When rhombohedral CdZn5Se6 [No. 160] is calculated with DFT-PBEsol, the calculated band-gap energy is 0.8 eV. Experimentally, CdZn5Se6 (alloy, F-43m) has a band gap of 2.43 eV (295 K, free-exciton photoluminescence). When BaSm2O3 [P-3m1] (on the lattice of BaLa2O3) is calculated with DFT-HSE06 (remark: doubtful: the cell isn't fully relaxed), the calculated band-gap energy is 0.0 eV.